First-principles data

With DFT-r2SCAN, we obtain for B1 Si2 Zr6 in P-62m a volume of 19 A^3/atom.
With DFT-r2SCAN, we obtain for Ag2 Ge1 Hg1 S2 Se2 in P1 a volume of 25 A^3/atom.
Calculations on Ga3 Ir1 Ni2 in P-3m1 with DFT-r2SCAN yield a volume of 13 A^3/atom.
With r²SCAN+rVV10, we obtain for Ba2La8Al2BiO3Te in Cmmm a volume of 28 A^3/atom.
With MS2, we obtain for Be5 Cu1 in F-43m a volume of 8 A^3/atom.
Experimentally, AgBiO3 (R-3) has a volume of 14.81 Å³/atom (diffraction). With DFT-r2SCAN, we obtain for silver bismuthate (AgBiO3) in Pnn2 a volume of 15 A^3/atom.
Experimentally, InTaO4 (P2/c) has a volume of 11.98 Å³/atom (diffraction). Calculations on wolframite indium tantalate with DFT-HSE06 yield a volume of 12 A^3/atom.
Calculations on ordered Ga0.5Al1.5O3 in Imm2 with DFT-HSE06 yield a volume of 10 A^3/atom.
Calculations on Co2GeSe in Pmc21 with r²SCAN+rVV10 yield a volume of 14 A^3/atom.
With r²SCAN+rVV10, we obtain for Zn11SnTe8Se4 in P1 a volume of 27 A^3/atom.
With DFT-r2SCAN, we obtain for Co2 Ge1 Hf1 in Pnma a volume of 14 A^3/atom.
Calculations on Sc2S3 in P-1 with DFT-r2SCAN yield a volume of 21 A^3/atom.
Calculations on ZnSc3GaAl2O10 in P2/m with DFT-r2SCAN yield a volume of 11 A^3/atom.
Calculations on La1 O6 Sb1 W1 in P2_1/c with DFT-PBEsol yield a volume of 14 A^3/atom.
Calculations on Ga1 Rh3 Te1 in P4/nmm with DFT-r2SCAN yield a volume of 16 A^3/atom.
Calculations on Y2Sc2O4(OH)2Se in Amm2 with vdW-DF-cx yield a volume of 13 A^3/atom.